Calculated properties

[rev-vdW-DF2] antifluorite Mg2Pb: longitudinal wave velocity vl = 3.61 km/s, shear-wave speed = 2.15 km/s, Debye temp. = 235 K [measured: Debye temperature = 275 K (from elastic constants, from measured elastic constants)]
[BLYP] half-Heusler TiNiSn [F-43m, No. 216]: longitudinal wave velocity vl = 5.26 km/s, shear-wave speed = 2.94 km/s, Debye temp. = 370 K [measured: Debye temperature = 417 K (calorimetric, low-temperature specific heat)]